Simulation summary

When Pd5Sn (C2/m) is calculated with MS1, the volume is 15 Å³/atom.
We ran CAM-B3LYP on CaO2 (Pna2_1) and found that its volume is 12 Å³/atom.
When TiSiO4 (I-4) (biaxial ε_∥ = -1.5%, (001) plane) is calculated with MACE-MPA-0 (machine-learned potential), the volume is 19 Å³/atom.
We ran PET-OMAD-S (machine-learned potential) on zinc-blende SiGe (F-43m) (at 1.5 GPa) and found that its volume is 21 Å³/atom.
In the lab, GaCl3 (C2/m) shows a volume of 29.31 Å³/atom (diffraction). We ran HSE06+D3 on GaCl3 (P-1) and found that its volume is 31 Å³/atom.
We ran HSE06 on Pt5Al (P4/mmm) and found that its volume is 15 Å³/atom.
We ran r2SCAN on SrMg2Sn2 (I4/mmm) and found that its volume is 28 Å³/atom.
We ran r2SCAN on B7NP6 (I-4m2) and found that its volume is 11 Å³/atom.
When InGaAl2N4 (R3m) is calculated with r²SCAN+rVV10+SOC, the volume is 12 Å³/atom.
When LaHfNbO6 (P-31c) (-0.5% biaxial strain in the (0001) plane) is calculated with r²SCAN+D3(BJ)-ATM, the volume is 14 Å³/atom.
When In4BiSb3 (I4mm) (under 1.5 GPa pressure) is calculated with MACE-MPA-0 (machine-learned potential), the volume is 29 Å³/atom.
We ran r²SCAN+rVV10+SOC on La2Rh4NiPdB2 (I4/mmm) (+3% [001] uniaxial strain) and found that its volume is 15 Å³/atom.
When SnGe2SeTe2 (Cm) is calculated with HISS, the volume is 28 Å³/atom.
When FeRu3Al8 (Immm) is calculated with r2SCAN, the volume is 13 Å³/atom.
When IrPtCuAl (F-43m) is calculated with MACE-MPA-0 (machine-learned potential), the volume is 14 Å³/atom.
Measurements on SiO2 (P41212) find a volume of 14.11 Å³/atom (10 K, diffraction). When α-cristobalite SiO2 is calculated with CHGNet 0.3.0 (machine-learned potential), the volume is 16 Å³/atom.